{"formula": "Tl2MnSnSe4", "sg": "No. 121", "case": "on the lattice of Tl2MnSnTe4", "xc": "CAM-B3LYP", "calculated VBM–CBM gap [eV]": 3.85}
{"formula": "ordered Mg0.6Zn0.4O", "sg": "No. 139", "case": "+5.4% shear strain between [001] and [100]", "xc": "TASK", "calculated VBM–CBM gap [eV]": 3.79}
{"formula": "LiTaIrIn", "sg": "No. 216", "xc": "r2SCAN50", "calculated VBM–CBM gap [eV]": 3.73}
{"formula": "1T-HfS2", "sg": "No. 164", "xc": "HSE06+D3(BJ)", "calculated VBM–CBM gap [eV]": 1.84, "experiment": "band gap = 2.0 eV (1T layered)"}
{"formula": "GeSeS", "sg": "No. 10", "xc": "HSE06+D3(BJ)", "calculated VBM–CBM gap [eV]": 0.58}
{"formula": "H2HgF4", "sg": "No. 12", "case": "at 3 GPa", "xc": "GW (G₀W₀@HSE06)", "calculated VBM–CBM gap [eV]": 6.09}
{"formula": "Zn2Sn2GeO8", "sg": "No. 5", "xc": "DFT-r2SCAN", "calculated VBM–CBM gap [eV]": 2.30}
{"formula": "LuAlNb2O8", "sg": "Cm", "case": "on the lattice of LuGaNb2O8", "xc": "WC", "calculated VBM–CBM gap [eV]": 3.16}